{"formula": "SrCo₂H₆", "sg": "#51", "xc": "DFT-r2SCAN", "V/N [Å3/atom]": 9.0}
{"formula": "In(TeO₃)Br", "sg": "#14", "xc": "r2SCAN+rVV10", "V/N [Å3/atom]": 17.2}
{"formula": "CrSbF8", "sg": "C2/c", "xc": "r2SCAN+U", "V/N [Å3/atom]": 16.4}
{"formula": "K₃BiCl₆", "sg": "#84", "xc": "r2SCAN+rVV10", "V/N [Å3/atom]": 28.9}
{"formula": "Cs₃As", "sg": "#221", "xc": "r2SCAN+rVV10", "V/N [Å3/atom]": 42.2, "measured": "Cs3As (P63cm): volume 46.77 Å³/atom (293 K, diffraction)"}
{"formula": "Tl₂CdSnTe₄", "sg": "#121", "xc": "DFT-PBE", "V/N [Å3/atom]": 34.5, "measured": "volume 32.02 Å³/atom (175 K, diffraction)"}
{"formula": "YMn₆AlO₉", "sg": "#8", "xc": "r2SCAN+U", "V/N [Å3/atom]": 12.9}
{"formula": "Sr₃Al₂O₅Cl₂", "sg": "#139", "case": "spin polarization neglected", "xc": "DFT-r2SCAN", "V/N [Å3/atom]": 14.8, "measured": "Sr3Al2O5Cl2 (P212121): volume 17.43 Å³/atom (diffraction)"}
{"formula": "FeMoO(PO₄)", "sg": "#15", "xc": "r2SCAN+U", "V/N [Å3/atom]": 12.0}
{"formula": "DyAsTe", "sg": "Pnma", "xc": "DFT-r2SCAN", "V/N [Å3/atom]": 25.2, "measured": "volume 24.71 Å³/atom (153 K, diffraction)"}
{"formula": "TmPd₆CuSb", "sg": "#216", "xc": "DFT-r2SCAN", "V/N [Å3/atom]": 17.2}
{"formula": "Li₃DyS₃", "sg": "#148", "xc": "DFT-r2SCAN", "V/N [Å3/atom]": 19.3}
{"formula": "BaAgCuS2", "sg": "P4/nmm", "xc": "DFT-r2SCAN", "V/N [Å3/atom]": 20.9}
{"formula": "Na₃Ir₄Pd₂B₆", "sg": "#21", "xc": "DFT-r2SCAN", "V/N [Å3/atom]": 14.2}
{"formula": "AcPaO₄", "sg": "#141", "xc": "DFT-r2SCAN", "V/N [Å3/atom]": 14.8}
{"formula": "CsXeF₂(BF₄)", "sg": "#156", "xc": "r2SCANh", "V/N [Å3/atom]": 30.6}